DFT results

Compound, Space group, System, Method, Remark, Result, expt.
α-GeSe, -, "2D sheet, 2 layers", r2SCAN+rVV10, -, IP 4.70 eV, "GeSe (orthorhombic (GeS-type, Pnma)): ionisation energy 5.47 eV (photoemission)"
NbO4Y, P2/c, "(001) surface plane, 10.5 Å film", DFT-PBE, -, E_vac − E_CBM 3.56 eV, -
N3Nb4Ta2, C2/m, -, DFT-PBE, doubtful: it includes the strain energy of another functional's geometry, "energy of mixing ΔE_mix (reference states: Nb2N and Ta2N, both in space group P-31m) -5.429 meV/atom", -
β-AlGaO3, C2/m, "(100) surface plane, 17.9 Å film", DFT (r2SCAN), -, IP 7.36 eV, -
ordered In0.25Al0.75As, I4/mmm, "Ge_Al (site 2 of 2), 1 in 12", DFT-PBEsol, -, ΔE_sub 0.57 eV, -
GeSi3Sn2, P3m1, -, DFT-PBEsol, -, a-axis length 4.138 Å; c 10.13 Å; calculated density 4.357 g cm⁻³; average nearest-neighbour interatomic distance 2.476 Å; smallest separation between two non-hydrogen atoms 2.343 Å, -
PdPtSi2, Pmn21, -, PET-MAD-S 1.6 (machine-learned potential), -, heat of formation -0.62 eV per atom, -
GeO3Pt, Cc, -, DFT-PBEsol, -, conduction-band effective mass 0.78 m₀, -